Compound	Symmetry	Case	Functional	Average volume per atom [Å³/atom]	experiment
Ag4CsKRb2Te4	C2/m	-	DFT-LDA	31.9	-
GaIn2N3	P3m1	-	PET-OMAD-S (machine-learned potential)	14.1	-
SrMg2N2	P-3m1	+1% biaxial strain in the (0001) plane	DFT (PBEsol)	14.4	-
AlAsGa2P2	P3m1	under biaxial strain of +2.4% in the (0001) plane	PBEsol+D3(BJ)	21.6	-
Cu4Zn5	I4/mmm	-	r2SCAN meta-GGA	12.6	-
GaGeKSe4	I-4	-	optB88-vdW	29.8	-
As3SbSiSnZn2	P1	-	DFT (PBEsol)	24.5	-
Ca4GeP	P4/mmm	-	DFT (PBEsol)	27.7	-
CdTe3Zn2	Cc	under biaxial strain of +0.75% in the (001) plane	SevenNet-l3i5+D3(BJ) (machine-learned potential)	30.6	-
O4SeTe	Ima2	-	HSE06 hybrid DFT	16.2	O4SeTe (P1): volume = 15.14 Å³/atom (diffraction)
CoGaPtTi	I-4m2	-	TM	13.4	-
InSnSb	P3m1	-	r2SCAN meta-GGA	29.4	-
ZnZrO3	Pnma	-	r2SCAN meta-GGA	11.5	-
AsBrS	P21/m	-	rVV10	25.9	-
GeHgP4SnZn	I-4	-	SG4	22.0	-
CuNbNi6	Cmmm	at a pressure of 2 GPa	r2SCAN meta-GGA	11.3	-
F6In2Zr	P-3m1	under biaxial strain of -3.6% in the (0001) plane	optB88-vdW	16.8	-
BGa2InN4	R3m	-	DFT-LDA	10.8	-
AuBaSi	P-6m2	-	HSEsol	26.4	-
AgInMn2Te4	I-42m	under biaxial strain of +0.75% in the (001) plane	MACE-MPA-0+D3(BJ) (machine-learned potential)	32.2	-
Cl6Cs2PbZn	Fm-3m	-	r2SCAN meta-GGA	30.0	-
PtZnIn2	P63/mmc	-	r2SCAN meta-GGA	19.3	-
Mg4SeTe3	I-42m	-	DFT (PBEsol)	31.4	-
GeLaRu	P4/nmm	-	HSE06 hybrid DFT	22.1	-
AlBiO2S	P4mm	-	BEEF-vdW	15.8	-
HfNbNi	P4/nmm	-	DFT (PBEsol)	16.3	-
MgCdSSe	R3m	-2.25% biaxial strain in the (0001) plane	r2SCAN meta-GGA	25.0	-
LaIn2NC2	P-3m1	-	MACE-MPA-0 (machine-learned potential)	15.5	-
ZrTiS6	Pm	-	PET-OMat-S+D3(BJ) (machine-learned potential)	18.9	-
CuPtScSn	F-43m	-	HSE06 hybrid DFT	17.0	-
C5Si3Ta2	P3m1	-	HSE06 hybrid DFT	11.8	-
PdSe2Sn	R-3m	-	r2SCAN meta-GGA	21.3	-